## TlMgSbBr6 (space group P312), 2 GPa
HSE06 hybrid DFT results
theoretical bandgap energy: 3.2 eV

## C5H5ClIAs (space group P2_1/m), 2 GPa
r2SCAN+D3(BJ) results
cell length a: 7.211 Å
cell parameter along the b axis: 6.107 Å
cell length c: 8.318 Å
theoretical density: 2.759 g/cm³
avg. NN distance rNN: 1.300 Å
minimum first-shell coordination distance d_min of I: 1.645 Å

## PuGe2 (space group C2/c)
r2SCAN meta-GGA results
theoretical bandgap energy: 0.0 eV

## UCoSn5 (space group P4/mmm)
HSE06 hybrid DFT results
mean density of states in a window of roughly ±0.2 eV centred on EF: 0.439 states/eV per atom
spin polarisation of the electronic states near the Fermi level: 26.65 %
maximum atom-resolved spin moment: 2.185 Bohr magnetons

## TiAlSe3 (space group Pnma)
GGA-PBEsol results
mean density of states in a window of roughly ±0.4 eV centred on EF: 0.559 states/eV per atom
spin polarisation of the electronic states near the Fermi level: 78.77 %
maximum atom-resolved spin moment: 0.843 Bohr magnetons

## Zr2PtSi2 (space group Immm)
PET-OMat-S (machine-learned potential) results
average volume per atom: 17 Å^3/atom

## Co2Si (dicobalt silicide) (space group Fm-3m)
GGA-PBEsol results
formation energy from the elements: -0.2 eV atom⁻¹
experiment: Co2Si (Pnma): formation enthalpy -115 kJ/mol (298 K)

## CIn4Cl6O (space group R3m), 1 GPa
GW (G0W0 from HSE06) results
theoretical Eg^dir: 3.716 eV

## Mg2Zn5O7 (space group Imm2), Imm2-ordered, unlike-pair fraction 43%
vdW-DF results
formation energy from the elements: -2.1 eV atom⁻¹

## RaBi2O6 (space group P-31m)
r2SCANh results
theoretical Eg^dir: 2.606 eV

## GeBiSbTe4 (space group Cm), (100) in-plane biaxial strain of -3.6%
r2SCAN+rVV10 results
strain energy: 22.54 meV atom⁻¹
average in-plane normal stress (+ tensile, − compressive): -3.205 GPa

## Zr2HfTaC2N2 (space group C2/m)
GGA-PBEsol results
formation energy from the elements: -1.4 eV atom⁻¹

## Ta5WCo4 (space group P4/mmm)
r2SCAN+rVV10 results
remark: doubtful: a missing or small moment may come from starting with too little spin, or none
formation energy from the elements: 0.0 eV atom⁻¹

## AmOCl (americium oxychloride) (space group P4/nmm), uniaxially strained by +2.25% along [110]
mBEEF results
maximum atom-resolved spin moment: 6.143 Bohr magnetons

## akimotoite (MgSiO3) (space group R-3), -3% uniaxial strain along [1-100]
r2SCAN meta-GGA results
average volume per atom: 9 Å^3/atom
experiment: unstrained MgSiO3 (R-3): volume 8.75 Å³/atom (diffraction)

## PuGa (space group Pm-3m)
DFT-LDA results
remark: without LO-TO splitting
maximum zone-center phonon frequency (no LO-TO splitting): 153 cm^-1